DFT results

Crystal; Symmetry; System; expt.; Method; Calculated lowest direct bandgap [eV]
PbMgSeTe; P3m1; pressurized to 4.5 GPa; -; hybrid DFT (HSE06); 1.478
tantalum pentoxide; Cmmm; -; Ta2O5 (Amm2): band gap 4.0 eV (powder, diffuse reflectance); PBE0@PBE; 5.206
ordered Sn₀.₅Ge₀.₅Te; -; two-dimensional structure; -; PBE0@PBE; 1.589
ordered Al₀.₅Ga₀.₅N; P4/mmm; uniaxial strain ∥ [110]: -0.5%; -; DFT (r2SCAN); 2.936
MgLa₂P₂Te; P-6m2; -; -; HSE06@PBE; 2.299
ordered BaZr₀.₅Ti₀.₅O₃; Fm-3m; +1% biaxial strain parallel to (001); -; B3LYP; 4.153
ZnSnO2; P4mm; -; -; LDA+U; 1.874
ScAlP₂; P3m1; pressurized to 4 GPa; -; HSEsol; 2.597